Simulation summary

formula & symmetry & system & observed & functional & volume [Å³ per atom] \\
\hline
FeAsSe & P21/c & no spin & - & r2SCAN meta-GGA & 16 \\
OsAgO$_3$ & No. 12 & - & - & r2SCAN meta-GGA & 14 \\
Lu$_2$O$_2$Se & No. 164 & - & - & vdW-DF-cx & 16 \\
Lu2BiS3Cl3 & Pmmn & - & - & r2SCAN+D4 & 27 \\
TlClO3 & R3m & - & - & HSE06 hybrid DFT & 19 \\
GaNb$_3$Ti$_4$ & No. 123 & - & - & DFT (PBE) & 17 \\
NiCeGe$_3$ & No. 65 & - & - & r2SCAN meta-GGA & 19 \\
CrBO$_3$ & No. 167 & - & volume = 8.59 Å³/atom (diffraction) & r2SCAN meta-GGA & 9 \\
BeIrNi & No. 107 & - & - & r2SCAN meta-GGA & 11 \\
K2CrSe2 & Cmcm & - & - & DFT (PBE) & 31 \\
Fe$_5$Na$_3$O$_8$ & No. 1 & - & - & r2SCAN meta-GGA & 13 \\
FeSc$_2$Si$_2$ & No. 12 & - & - & r2SCAN meta-GGA & 16 \\
Fe$_2$Sc$_3$Si$_3$ & No. 63 & - & - & DFT (PBEsol) & 15 \\
Nb$_2$SrO$_6$ & No. 25 & - & Nb2SrO6 (P21/c): volume = 13.18 Å³/atom (diffraction) & HSE06 hybrid DFT & 14 \\
Bi$_2$Ca$_6$As & No. 189 & - & - & r2SCAN meta-GGA & 31 \\
Fe$_3$P$_2$O$_8$F$_2$ & No. 5 & - & - & r2SCAN+U & 12 \\
VAg$_3$S$_4$ & No. 215 & - & - & DFT (PBEsol) & 25 \\
Rb$_6$OBr$_2$ & No. 225 & - & - & r2SCAN+rVV10 & 42 \\
YCeS$_2$ & No. 166 & - & - & DFT (PBE) & 22 \\
Rh$_2$CoMn & No. 225 & - & - & r2SCAN meta-GGA & 13 \\
Ti$_3$Lu & No. 194 & - & - & r2SCAN meta-GGA & 20 \\
La$_3$As$_4$ & No. 220 & - & - & DFT (PBEsol) & 25 \\
WFe$_2$Li$_2$O$_8$ & No. 1 & - & - & r2SCAN+U & 10 \\
GaNaCs$_2$F$_6$ & No. 225 & - & - & r2SCAN meta-GGA & 16 \\
Bi$_2$Ir & No. 12 & - & - & r2SCAN meta-GGA & 26 \\
Mo$_2$SrO$_4$ & No. 13 & - & - & r2SCAN+U & 14 \\
VAg$_3$O$_4$ & No. 148 & - & VAg3O4 (C2/c): volume = 14.58 Å³/atom (100 K, diffraction) & r2SCAN meta-GGA & 14 \\
TaGeAs & No. 129 & - & - & r2SCAN meta-GGA & 17 \\
AlTlSCl$_2$ & No. 62 & - & - & r2SCAN meta-GGA & 27 \\
HgTl$_2$Te$_2$ & No. 122 & - & - & r2SCAN+rVV10 & 35 \\
CrMnO$_4$ & No. 63 & - & volume = 12.84 Å³/atom (298 K, diffraction) & PBE+U & 14 \\
CaU3O10 & P-1 & - & - & r2SCAN meta-GGA & 16 \\